Task: estimate the r2SCAN result for trigonal AlGa3In2As6 (P3m1).
Answer: volume 24.6 A^3/atom

Q: What does PBEsol give for HfZrO4 (Pc) (-1% biaxial strain in the (010) plane)?
A: The effective mass of electrons is 1.92 m0.

Task: estimate the LDA result for rhombohedral In4NAs3 (R3m).
Answer: N(E) within ~0.2 eV of EF 0.103 states/eV per atom

Q: What does PET-MAD-S 1.6 (machine-learned potential) give for CdBeSeTe (P3m1)?
A: The volume is 25.7 A^3/atom.

Task: estimate the PBE result for monoclinic GaInPAs (Cm).
Answer: minimum distance from As to its nearest neighbors 2.458 Å and longest As–neighbour distance in the first coordination sphere 2.654 Å

Q: What does HSE06@PBE give for orthorhombic aluminum orthotantalate (Pbcn) (remark: doubtful: the k-points may have missed a band edge, or a crossing of bands)?
A: The calculated bandgap energy is 5.22 eV.

Task: estimate the PBE+D3(BJ) result for Sn2Ge2S7Se (P3m1) (at 2 GPa).
Answer: cell parameter a 3.539 Å, lattice constant c 22.28 Å, D_calc 4.715 g/cc, ⟨dNN⟩ 2.506 Å, minimum distance from Sn to its nearest neighbors 2.543 Å and longest Sn–neighbour distance in the first coordination sphere 2.653 Å

Q: What does r2SCAN give for GeSi3 (P-4m2)?
A: The C33 is 158.0 GPa and the C44 is 79.11 GPa.

Q: What does MACE-MPA-0 (machine-learned potential) give for hexagonal AlGaSc2O6 (P-6m2) (+1.5% biaxial strain parallel to (10-10))?
A: The total energy per atom referenced to zero strain is 4.153 meV per atom and the direction-averaged in-plane stress σip (positive for tension) is 3.996 GPa.

Q: What does SevenNet-0 (machine-learned potential) give for a two-dimensional structure of GaIn5Se6 (biaxially strained in plane by +1.5%)?
A: The total energy per atom referenced to zero strain is 2.920 meV per atom and the mean normal membrane stress (tension positive) is 0.862 N/m.

Q: What does LDA give for rhombohedral BiCsF4 (R-3m) (at 6 GPa)?
A: The volume is 17.0 A^3/atom.

Task: estimate the PBEsol result for a sheet of MoReS4 (+0.8% biaxial strain in its plane) (remark: doubtful: the average over energy may be far from the value at the Fermi level itself, and can even change the other way).
Answer: N(E) within ~0.2 eV of EF 0.572 states/eV per atom

Q: What does PBE+U give for Li2Mn5Si4O14 (P1)?
A: The cell parameter a is 5.550 Å, the unit cell dimension b is 7.611 Å and the lattice constant c is 8.017 Å.

Q: What does PET-MAD-S 1.6+D3(BJ) (machine-learned potential) give for wurtzite gallium monoarsenide?
A: The volume is 22.5 A^3/atom.
Measurements on GaAs (F-43m) find a volume of 22.59 Å³/atom (diffraction).

Q: What does MACE-MPA-0 (machine-learned potential) give for tetragonal CeB5C (P4mm)?
A: The ΔEf is -0.44 eV/atom.

Q: What does WC give for orthorhombic Ni2Co2As3P (Pmm2) (at 20 GPa)?
A: The N(E) within ~0.2 eV of EF is 0.538 states/eV per atom.

Task: estimate the PBEsol result for tetragonal Al2RhCo (P4/mmm) (lattice fixed to that of RuRhAl2).
Answer: (ρλ)_avg over directions 17.46 10⁻¹⁶ Ω m², in-plane ρλ product 18.11 10⁻¹⁶ Ω m² and ρ × λ parallel to the c axis 16.29 10⁻¹⁶ Ω m²

Q: What does PBE+D3(BJ) give for monoclinic Mo4SSe7 (Cm) (at 1 GPa)?
A: The directional harmonic mean hole mass ⟨1/mh*⟩⁻¹ is 0.866 m0.

Q: What does SevenNet-l3i5 (machine-learned potential) give for rutile zinc(II) fluoride?
A: The polycrystalline shear modulus in the Voigt-Reuss-Hill approximation is 32.61 GPa, the E_VRH is 88.01 GPa, the C11 is 110.7 GPa, the C12 is 83.23 GPa, the C13 is 82.19 GPa and the C33 is 180.3 GPa.
As measured, it has a shear modulus of 39.33 GPa (rutile, 298 K, Hill average of single-crystal constants, ultrasonic pulse), a C11 of 125.5 GPa, a C12 of 91.8 GPa, a C13 of 83 GPa and a C33 of 192.2 GPa.

Task: estimate the LDA result for zuktamrurite (iron diphosphide) (+4.5% biaxial strain parallel to (001)).
Answer: total energy per atom referenced to zero strain 76.25 meV per atom and direction-averaged in-plane stress σip (positive for tension) 20.58 GPa

Task: estimate the PBEsol result for monoclinic Sn2Ge3S2Te3 (Cm) (under uniaxial strain of -2.4% in the [010] direction).
Answer: volume 24.9 A^3/atom

Task: estimate the HSE06@PBE result for monoclinic Ga3InP3As (Cm) (-3% biaxial strain parallel to (001), zero out-of-plane strain).
Answer: calculated minimum direct band gap 1.926 eV

Task: estimate the r2SCAN+rVV10 result for rhombohedral Ni2As2S3Se3 (R3).
Answer: N(E) within ~0.2 eV of EF 0.714 states/eV per atom

Task: estimate the r2SCAN+rVV10 result for IrCu (Cmmm).
Answer: N(E) within ~0.2 eV of EF 0.947 states/eV per atom and average band velocity magnitude at EF 4.352 10⁵ m/s

Q: What does PET-OMAD-S (machine-learned potential) give for tetragonal VInBa2O6 (P4/mmm)?
A: The polycrystalline shear modulus in the Voigt-Reuss-Hill approximation is 78.24 GPa, the E_VRH is 197.7 GPa, the C11 is 253.8 GPa, the C12 is 99.24 GPa, the C13 is 81.05 GPa and the C33 is 226.0 GPa.

Task: estimate the r2SCAN+D4 result for trigonal Te (P3121).
Answer: calculated bandgap energy 0.37 eV
In experiments on it, the band gap is 0.33 eV.

Q: What does PBEsol give for orthorhombic TiSi2O6 (C222) (under uniaxial strain of +2% in the [100] direction)?
A: The cell parameter a is 5.257 Å, the unit cell dimension b is 9.399 Å, the lattice constant c is 5.759 Å, the D_calc is 2.334 g/cc, the ⟨dNN⟩ is 1.645 Å and the minimum distance from Si to its nearest neighbors is 1.624 Å.

Q: What does PBEsol give for cubic dicopper oxide (Pn-3m) (under uniaxial strain of +2% in the [110] direction)?
A: The effective mass of electrons is 0.97 m0.
Measurements on unstrained Cu2O (cuprite, Pn-3m) find an electron mass of 0.99 m_e (polaron mass, uncorrected).

Task: estimate the PBE+D3(BJ) result for a two-dimensional structure of Bi2Te2Se (remark: doubtful).
Answer: E_vac − E_CBM 4.25 eV

Q: What does PBEsol give for tetragonal Sn2Al2FeMn (P-4m2) (-2.4% biaxial strain parallel to (001))?
A: The perpendicular strain ε⊥ along the (001) normal is 1.464 %.

Q: What does MACE-MPA-0 (machine-learned potential) give for rhombohedral MgHgC2O6 (R-3)?
A: The ΔEf is -1.66 eV/atom.

Task: estimate the PBE result for hexagonal AlSc2As3 (P-6m2).
Answer: volume 20.4 A^3/atom